First-principles data

At the r²SCAN+D3(BJ) level, NbP6O12 (R-3) (+2.4% biaxial strain in the (0001) plane) shows a lattice constant a of 10.38 Å, a lattice constant c of 9.183 Å, a density of 2.736 g/cm³, a mean distance to the nearest neighbour of 1.632 Å, a shortest distance from P to its first shell of neighbours of 1.593 Å and a longest distance from P to its first shell of neighbours of 1.653 Å.
According to r2SCAN meta-GGA, Mo8Ni (I4/mmm, tetragonal) has a lattice constant a of 9.290 Å, a lattice constant c of 3.163 Å, a density of 10.05 g/cm³ and a mean distance to the nearest neighbour of 2.677 Å.
At the HSE06+D3 level, C18H14O2Se2 (P-1, triclinic) (+3% biaxial strain in the (001) plane) shows a lattice constant a of 4.066 Å, a lattice constant b of 10.40 Å, a lattice constant c of 10.72 Å, a density of 1.719 g/cm³, a mean distance to the nearest neighbour of 1.172 Å and a shortest distance from C to its first shell of neighbours of 1.083 Å.
According to HSE06 hybrid DFT, wurtzite-stannite MgCu2SiSe4 (-1% uniaxial strain along [010]) has a lattice constant a of 8.008 Å, a lattice constant b of 6.763 Å, a lattice constant c of 6.545 Å, a density of 4.641 g/cm³, a mean distance to the nearest neighbour of 2.353 Å and a shortest distance from Se to its first shell of neighbours of 2.278 Å. Experimentally, MgCu2SiSe4 (Pmn21) has a = 7.953, b = 6.797, c = 6.507 Å (293 K, diffraction, on the paper's own axes). Experimentally, unstrained MgCu2SiSe4 (orthorhombic, Pmn21) has a density of 4.676 g/cm³ (single crystal, calculated from X-ray cell).